r2SCAN+rVV10 run on rhombohedral Sb2Se3 [R-3m] finished: energy cost of exfoliation per unit area (ΔE_exf) = 19.7 meV/Å^2
r2SCAN+U run on BaCo4F12 [C2/m] finished: magnetic moment = 0.0 μ_B/atom
DFT-r2SCAN run on SrScBrO6 [P312] finished: calculated bandgap = 1.9 eV
DFT-r2SCAN run on Tb6Al3Sb [Pmc21] finished: cell volume per atom = 27 A^3/atom
DFT-r2SCAN run on Fe4CoPd6Pt7 [Pmm2] finished: G-modulus = 78 GPa, Young modulus = 210 GPa
DFT-r2SCAN run on MgHfO3 [Pc] finished: calculated bandgap = 4.1 eV
r2SCAN+rVV10 run on NiCoMoS4 [P1] finished: largest local moment = 1.76 Bohr magnetons, magnetisation μ0M = 0.03 T, abs(P(EF)) = 3 %
DFT-r2SCAN run on Ni4RhIn (0001) surface [P3m1] finished: specific surface energy = 1.6 J m-2
r2SCAN+rVV10 run on Sr2As [R-3m] (remark: the magnetic order is undecided) finished: largest local moment = 0.07 Bohr magnetons, magnetisation μ0M = 0.07 T, abs(P(EF)) = 39 %
DFT-HSE06 run on Nd2TiVO6 [C2/c] (remark: 4f levels left out) finished: calculated Eg^dir = 1.57 eV
DFT-r2SCAN run on Ba2MoN2 [P4/nmm] finished: cell volume per atom = 28 A^3/atom
DFT-r2SCAN run on Ir5Bi [P-1] finished: magnetic moment = 0.0 μ_B/atom
DFT-r2SCAN run on Cr2NiIn [C2/m] finished: largest local moment = 2.99 Bohr magnetons, magnetisation μ0M = 0.01 T, abs(P(EF)) = 2 %
DFT-r2SCAN run on HfGa [Cmcm], no spin finished: E_form = -0.6 eV atom⁻¹
r2SCAN, of the electrons alone, at long wavelengths run on Na4InO2F3 [R-3m] finished: refractive index (RI) = 1.574, birefringence magnitude = 0.152
DFT-r2SCAN run on BaTa3Zn5 [P-3m1] finished: mass per unit volume = 8.47 g/cm³, energy relative to competing phases = 48 meV atom⁻¹, cohesive energy Ec = 3.82 eV atom⁻¹, DOS(EF) = 0.53 per eV per atom
DFT-r2SCAN run on Sr2Cu3Co2N3 [P42/mmc] finished: cell volume per atom = 15 A^3/atom
DFT-r2SCAN run on Sc16O23(O2) [P1], no spin finished: E_form = -3.7 eV atom⁻¹
DFT-r2SCAN run on Cu2PdGeO5 [P21] finished: cell volume per atom = 11 A^3/atom
r2SCAN+U run on FeIn2Al2O6N [P63mc] finished: E_form = -2.2 eV atom⁻¹
DFT-r2SCAN run on Fe8Rh3Pd [I4/mmm] finished: largest local moment = 3.28 Bohr magnetons, magnetisation μ0M = 2.06 T, abs(P(EF)) = 62 %, energy gain of the FM state over the most stable alternative spin configuration = 15 meV per magnetic atom
DFT-PBEsol run on MgBe2N2 [P-3m1] finished: cell volume per atom = 8 A^3/atom; vs observed: volume = 7.70 Å³/atom (diffraction)
AFQMC on cohesion (against r2SCAN) run on BaZr(BO3)2 [R-3] finished: AFQMC correction to E_coh = -0.02 eV atom⁻¹
r2SCAN+D4 run on W3Se2S14 [P1] finished: magnetic moment = 0.0 μ_B/atom